First-principles data

double perovskite BYNO; HSE06@PBE; calculated band gap: 4.83 eV [experimental value: band gap = 3.8 eV (powder, diffuse reflectance)]
HfTi<sub>3</sub>Si<sub>4</sub> (Pm, no. 6), +1% uniaxial strain along [010]; PET-OMat-S (machine-learned potential); energy relative to the unstrained cell: 0.934 meV/atom; uniaxial stress, positive in tension: 1.851 GPa
Cu<sub>2</sub>PbGeSe<sub>4</sub> (I-4, no. 82); PET-OMAD-S (machine-learned potential) (remark: without LO-TO splitting); highest zone-center phonon frequency: 233 cm⁻¹
PbHg<sub>3</sub>SeTe<sub>3</sub> (P4/mmm, no. 123), at 3 GPa; optB86b-vdW (remark: doubtful); density of states within about 0.2 eV of the Fermi level: 0.426 states/eV per atom
TaNbP<sub>2</sub> (Pmm2, no. 25), -3% biaxial strain in the (001) plane, other dimensions held; DFT (LDA) (remark: doubtful); density of states within about 0.2 eV of the Fermi level: 0.111 states/eV per atom
HfVSe4 (Cmmm), +2% uniaxial strain along [100]; DFT-HSE06 (remark: doubtful: the run may have ended in a false, metastable or unconverged electronic or spin state); net magnetic moment: 0.17 μB per atom
PbGeO<sub>2</sub> (Cm, no. 8); rev-vdW-DF2; volume: 17.6 Å³ per atom
thiospinel nickel cobalt sulfide, +1.6% uniaxial strain along [110], other dimensions held; DFT-PBEsol; density of states within about 0.4 eV of the Fermi level: 0.534 states/eV per atom; energy relative to the unstrained cell: 2.195 meV/atom; uniaxial stress, positive in tension: 3.499 GPa
Hf3SiO8 (Pmm2); DFT-PBEsol; volume: 10.6 Å³ per atom
Sr<sub>2</sub>FeOsO<sub>6</sub> (P4/mmm, no. 123), P4/mmm order with 33% unlike pairs; DFT-r2SCAN (remark: doubtful: it includes the strain energy of another functional's geometry); energy relative to the Fm-3m order: 44.74 meV/atom
aluminum nitride, on the lattice of GaN; DFT-r2SCAN; mean distance to the nearest neighbour: 1.942 Å; mean distance from the Al site to its 4 nearest neighbours: 1.948 Å
Li<sub>6</sub>BiAs (P4/mmm, no. 123); DFT-PBE; bulk modulus: 33 GPa